SevenNet-0 (machine-learned potential) run on Co2PtRh in I-4m2 finished: Hill-averaged shear modulus G_H = 55.95 GPa, aggregate Young's modulus Y (VRH) = 155.4 GPa, elastic constant C11 = 269.1 GPa, elastic constant C12 = 233.4 GPa, elastic constant C13 = 202.8 GPa, elastic constant C33 = 275.9 GPa
HISS run on TlCO2H, (001)-cut slab, about 9 Å thick, with S for the outermost O finished: calculated lowest direct band-gap energy E_dir = 3.546 eV
PBEsol run on Al4Ca2CuPt3 in P-4m2, Vac_Pt (q = 0) center (4-fold site), 30-atom cell, from the pure elements (remark: doubtful: it relaxed to a cell whose proportions differ from the given one's by over 8%) finished: ΔE_f = 2.35 eV
HSEsol run on tetragonal lead(II) oxide, Ni_Pb center, 1 in 16 finished: calculated widest gap in the density of states around E_F = 2.082 eV, calculated HOMO-LUMO energy gap ΔE_HL = 2.082 eV; vs measured: PbO (P4/nmm): band gap 1.94 eV (an indirect gap, at 300 K, by optical absorption, on a single crystal)
PET-OMat-S (machine-learned potential) run on tin ditelluride (SnTe2) in P-3m1 (remark: doubtful: it relaxed to a cell whose proportions differ from the given one's by over 8%) finished: formation energy from the elements = -0.15 eV atom⁻¹
HSE12+SOC run on ZrIr2Zn in Fm-3m, (110) surface, 4.4 Å film (remark: doubtful: it includes the strain energy of another functional's geometry) finished: surface energy = 2.16 J/m²
PBEsol run on Se3V2 (0 1 0) surface in Cm, 15.5 Å film finished: surface energy = 0.39 J/m²
HSE06 run on CaLi2S6Y3 in C2/m finished: calculated energy gap = 0.00 eV
HSE06 run on ordered BeHg0.5Zn0.5Se0.5Te1.5 in Pmm2 finished: calculated energy gap = 1.76 eV
MS-B86bl run on ordered Zr0.5Ti0.5PtPd2 in P4/mmm (remark: doubtful: the average over energy may be far from the value at the Fermi level itself, and can even change the other way) finished: mean density of states in a window of roughly ±0.4 eV centred on E_F = 0.433 states/eV per atom
BEEF-vdW run on V5CAs3 in P63/mcm, Mn substituting for V (8-fold site), 1 in 20 finished: mean density of states in a window of roughly ±0.4 eV centred on E_F = 0.884 states/eV per atom, spin polarisation in the vicinity of the Fermi level = 0.88 %, net magnetic moment of the simulation cell (spin only) = 3.264 μB, largest atomic spin magnetic moment = 2.703 μB
PBEsol run on Ag2Se3Sn in Cm finished: calculated HOMO-LUMO energy gap ΔE_HL = 0.000 eV
PBEsol run on Hf3InRh4 in C2/m finished: atomic volume = 16.8 A^3/atom
PET-OMAD-S (machine-learned potential) run on ordered Mg0.2Cd0.4Hg0.4Te in Imm2 finished: formation energy from the elements = -0.37 eV atom⁻¹
r²SCAN run on lithium peroxide (LiO) in Pnma finished: formation energy from the elements = -1.51 eV atom⁻¹; vs measured: Li2O2 (hexagonal, P63/mmc): formation enthalpy -636 kJ/mol
HSE06 run on Br2O4PbSn2Te in Amm2 finished: formation energy from the elements = -1.04 eV atom⁻¹
PBEsol run on LaRhScSi2 in I-4m2, Al_Si center, 1 in 10 finished: mean density of states in a window of roughly ±0.4 eV centred on E_F = 0.434 states/eV per atom
PBEsol run on Al6CrFe4 in Immm finished: average bond length from Cr to its 8 closest atoms = 2.590 Å
TM run on chalcopyrite CdGeP2 in I-42d, Fe substituting for Cd, 1 in 8 finished: net magnetic moment of the simulation cell (spin only) = 4.001 μB, largest atomic spin magnetic moment = 3.189 μB
r²SCAN run on RbCoBiCl6 in P312, (11-20) surface, 13.4 Å film finished: largest atomic spin magnetic moment = 2.642 μB
r²SCAN run on GeN2Ti3 in P63/mmc, Vac_Ge (q = 0) center, 48-atom cell finished: mean density of states in a window of roughly ±0.4 eV centred on E_F = 0.482 states/eV per atom
r²SCAN run on Hf2Ta2C3 in R3m, (11-20) surface, 4.8 Å film finished: ⟨d_NN⟩ = 2.105 Å, geometric slab thickness excluding atomic radii = 3.306 Å, minimum interatomic distance = 1.998 Å
r2SCAN+SOC run on Ta in Im-3m, (001) surface, 8.2 Å film finished: work function = 3.77 eV; vs measured: work function 4.15 eV (single crystal, (001) face)
HSE06 run on ordered Mo0.75W0.25Rh2 in Cm (remark: doubtful: it includes the strain energy of another functional's geometry) finished: formation energy from the elements = -0.30 eV atom⁻¹